Formula & Symmetry & Case & experimental value & Method & V/N [Å3/atom] \\
\hline
wurtzite CdSe & P63mc & +1.5% biaxial strain in the (0001) plane & unstrained CdSe (P63mc): volume = 28.05 Å³/atom (diffraction) & vdW-DF-C09 & 28.4 \\